DFT results

Formula; Symmetry; Case; lab value; Method; Result
ordered W0.5Mo0.5S1.75Se0.25; P3m1; -0.5% (0001) biaxial strain; -; PBE+D3(BJ); "unit-cell parameter a 3.150 Å; c-axis lattice parameter 24.42 Å; ρ 6.831 g cm⁻³; average distance from each atom to its closest neighbor 2.411 Å; shortest center-to-vertex distance in the S coordination polyhedron 2.391 Å; first-shell S bond distance (max.) 2.407 Å"
high quartz (SiO2); -; +4.5% (0001) biaxial strain; unstrained SiO2 (P6222): volume = 13.23 Å³/atom (diffraction); rigid-ion Morse (force field); volume per atom 14.3 Å^3/atom
ordered KCuSe0.5Te0.5; P4mm; -; -; GGA-PBEsol; E_f -0.54 eV per atom
NbSSe; -; nanosheet; -; GFN1-xTB (tight binding); min. optical phonon freq. at Γ (imag. as negative) 139.5 cm-1
GaBNP; P3m1; under 5 GPa pressure; -; GGA-PBE; "second-order elastic constant C33 457.8 GPa; second-order elastic constant C44 85.02 GPa"
ordered Ge0.1875Si0.8125; Cm; [100] axis strained uniaxially by -2%; -; SevenNet-0 (machine-learned potential); volume per atom 20.7 Å^3/atom
Fe2CrO4; Imma; -; -; PBE+U; "unit-cell parameter a 6.095 Å; b 6.102 Å; c-axis lattice parameter 8.430 Å"
Ti3N2O3; Cm; +1% biaxial strain in the (010) plane; -; PET-OMAD-S (machine-learned potential); volume per atom 11.4 Å^3/atom